DFT results

Q: What does CHGNet 0.3.0+D3(BJ) (machine-learned potential) give for ScAl<sub>3</sub>O<sub>6</sub> (Cm) (+0.5% biaxial strain in the (100) plane)?
A: The energy relative to the unstrained cell is 0.455 meV/atom and the mean in-plane stress, positive in tension is 1.471 GPa.

Q: What does r2SCAN+D3(BJ) give for phosphorus trichloride (PCl<sub>3</sub>) (R-3) (at 1 GPa)?
A: The volume is 26 Å³/atom.

Task: estimate the r2SCAN result for Bi<sub>2</sub>FeAlO<sub>6</sub> (R3) (remark: not the ground state; doubtful: two programs disagree under PBEsol).
Answer: electron effective mass 2.74 m_e

Q: What does SevenNet-0 (machine-learned potential) give for Hf<sub>3</sub>Al<sub>3</sub>C<sub>5</sub> (P6<sub>3</sub>/mmc)?
A: The volume is 12 Å³/atom.

Q: What does PBE give for LiInO2 (R-3m)?
A: The lowest optical phonon at the zone centre (negative if imaginary) is 59.69 cm⁻¹.

Q: What does LDA give for ordered CuBr<sub>1.5</sub>I<sub>0.5</sub> (P-6m2)?
A: The density is 5.420 g/cm³, the mean distance to the nearest neighbour is 2.443 Å, the lattice constant a is 4.137 Å, the lattice constant c is 10.20 Å and the mean distance from the Cu site to its 5 nearest neighbours is 2.454 Å.

Task: estimate the PBEsol result for Ru<sub>2</sub>IrNi<sub>2</sub>Al<sub>5</sub> (P4mm) (+1.5% biaxial strain in the (001) plane).
Answer: lattice constant a 3.013 Å, lattice constant c 14.23 Å, density 8.315 g/cm³, mean distance to the nearest neighbour 2.536 Å, shortest distance from Al to its first shell of neighbours 2.495 Å and longest distance from Al to its first shell of neighbours 3.013 Å

Q: What does AM05 give for a sheet of VReS4 (+1% biaxial strain in its plane)?
A: The hole mass (harmonic mean over directions) is 2.852 m_e, the energy relative to the unstrained cell is 2.856 meV/atom and the mean in-plane stress, positive in tension is 1.602 N/m.

Q: What does PBE give for Mn<sub>2</sub>RhC<sub>2</sub> (Cmcm)?
A: The volume is 10 Å³/atom.

Q: What does rigid-ion Morse (force field) give for MgZn3O4 (P3m1) (-0.5% biaxial strain in the (0001) plane)?
A: The volume is 12 Å³/atom.

Q: What does PBEsol give for AlB<sub>4</sub>P<sub>5</sub> (R3m)?
A: The density of states within about 0.2 eV of the Fermi level is 0.101 states/eV per atom.

Task: estimate the PBE result for GaAl3PAs3 (R3m).
Answer: hole mass (harmonic mean over directions) 0.200 m_e

Q: What does PBEsol give for Cs<sub>4</sub>GaNbCl<sub>12</sub> (R-3m)?
A: The volume is 30 Å³/atom.

Q: What does PET-OMAD-S+D3(BJ) (machine-learned potential) give for CuAu-ordered InGaSb2 (P-4m2) (+2% biaxial strain in the (001) plane, other dimensions held) (remark: without LO-TO splitting)?
A: The highest zone-center phonon is 198 cm-1.

Task: estimate the PBE result for cubic strontium titanate (remark: doubtful).
Answer: hole mass (harmonic mean over directions) 1.183 m_e

Task: estimate the SevenNet-0 (machine-learned potential) result for Nb<sub>2</sub>Mo<sub>2</sub>CN<sub>3</sub> (P2/m) (+2% uniaxial strain along [010]).
Answer: volume 11 Å³/atom

Q: What does PET-OMAD-S (machine-learned potential) give for TiSi (Cmmm) (+1.5% biaxial strain in the (001) plane)?
A: The energy relative to the unstrained cell is 4.285 meV/atom and the mean in-plane stress, positive in tension is 3.182 GPa.

Q: What does PBE+U give for Ca<sub>4</sub>VCr<sub>2</sub>O<sub>10</sub> (Cm)?
A: The volume is 12 Å³/atom.

Q: What does PBEsol give for Sn3S2Se (P-3m1) (on the lattice of Pb3S2Se)?
A: The elastic constant C44 is 38.24 GPa, the Poisson's ratio (Hill average) is 0.223, the longitudinal speed of sound in a polycrystal is 3.924 km/s, the transverse speed of sound in a polycrystal is 2.344 km/s and the elastic Debye temperature is 258.9 K.

Experimentally, SiO2 (P6222) has a volume of 13.23 Å³/atom (diffraction).
Q: What does non-SCC DFTB (tight binding) give for β-quartz silica?
A: The volume is 13 Å³/atom.

Q: What does SCAN give for LaMnBiO (P4/nmm) (at 4 GPa)?
A: The hole mass (harmonic mean over directions) is 0.383 m_e and the largest spin moment on one atom is 4.045 μB.

Task: estimate the PBE result for Al4NSb3 (Amm2) (remark: doubtful).
Answer: density of states within about 0.2 eV of the Fermi level 0.248 states/eV per atom

Q: What does PBE give for a two-dimensional crystal of LiGaSSe?
A: The density of states within about 0.2 eV of the Fermi level is 1.331 states/eV per atom.

Experimentally, AuO2F6 (P-1) at ambient pressure has a volume of 13.27 Å³/atom (diffraction).
Q: What does rev-vdW-DF2 give for alpha-AuO<sub>2</sub>F<sub>6</sub> (at 1.5 GPa)?
A: The volume is 12 Å³/atom.

Q: What does PBEsol give for LaLuO3 (P3m1) (+0.75% uniaxial strain along [11-20])?
A: The volume is 14 Å³/atom.

Q: What does r2SCAN give for Hf<sub>3</sub>VN<sub>4</sub> (Pm-3m) (on the lattice of Hf3TiN4) (remark: doubtful)?
A: The bulk modulus is 280 GPa.

Q: What does revPBE give for Au<sub>4</sub>NiIn<sub>2</sub>Sn (Pmm2)?
A: The calculated band gap is 0.0 eV.

Q: What does PBE give for BaPbTi<sub>2</sub>O<sub>6</sub> (P4/mmm) (-1% biaxial strain in the (110) plane)?
A: The energy relative to the unstrained cell is 2.891 meV/atom and the mean in-plane stress, positive in tension is -3.566 GPa.

Q: What does PBE give for A15 Ta<sub>3</sub>Au (Pm-3n) (+3% biaxial strain in the (110) plane)?
A: The density of states within about 0.2 eV of the Fermi level is 1.333 states/eV per atom.

Task: estimate the PBE result for AgCuCl<sub>2</sub> (P3m1) (+3.6% biaxial strain in the (0001) plane, other dimensions held).
Answer: mean distance to the nearest neighbour 2.450 Å, shortest distance from Ag to its first shell of neighbours 2.624 Å and longest distance from Ag to its first shell of neighbours 2.658 Å

Q: What does MACE-MPA-0+D3(BJ) (machine-learned potential) give for Ca<sub>2</sub>TiSnO<sub>6</sub> (Fm-3m) (remark: without LO-TO splitting)?
A: The highest zone-center phonon is 861 cm-1.

Task: estimate the PET-MAD-S 1.6 (machine-learned potential) result for CuPt-ordered GaAlAs2 (R3m) (+1% biaxial strain in the (0001) plane).
Answer: energy relative to the unstrained cell 2.224 meV/atom and mean in-plane stress, positive in tension 1.505 GPa